Computed values

- KS (P-62m), Se substituting for S (site 1 of 2), 1 in 18: WC theoretical widest gap near the Fermi level 1.320 eV, theoretical gap between filled and empty levels 1.320 eV
- SnHgCu2S2Se2 (Fmm2): hybrid DFT (HSE06) theoretical widest gap near the Fermi level 0.582 eV, theoretical gap between filled and empty levels 0.582 eV
- PtKO6I (P312), S-for-O substitution, 1 in every 18 substituted: DFT (LDA) theoretical widest gap near the Fermi level 1.533 eV, theoretical gap between filled and empty levels 1.533 eV
- cubic BaSnO3 (Pm-3m), W substituting for Sn, 1 in 8: optB88-vdW theoretical widest gap near the Fermi level 0.665 eV, theoretical gap between filled and empty levels 0.000 eV [experiment: undoped BaSnO3 (Pm-3m): band gap = 3.15 eV (powder, diffuse reflectance)]
- KBrF4 (I4/mcm), Na substituting for K, 1 in 4: r2SCAN50 theoretical widest gap near the Fermi level 8.544 eV, theoretical gap between filled and empty levels 8.544 eV
- SnLa2CaO6 (R-3): hybrid DFT (HSE06) theoretical widest gap near the Fermi level 5.762 eV, theoretical gap between filled and empty levels 5.762 eV
- GeO2 (Ima2), Bi-for-Ge substitution, 1 in every 12 substituted: DD-r2SCANH (remark: doubtful) theoretical widest gap near the Fermi level 4.681 eV [experiment: undoped GeO2 (rutile, P42/mnm): band gap = 4.6 eV]
- Cd4Mg2SeTe5 (P3m1): TPSSh theoretical widest gap near the Fermi level 1.428 eV, theoretical gap between filled and empty levels 1.428 eV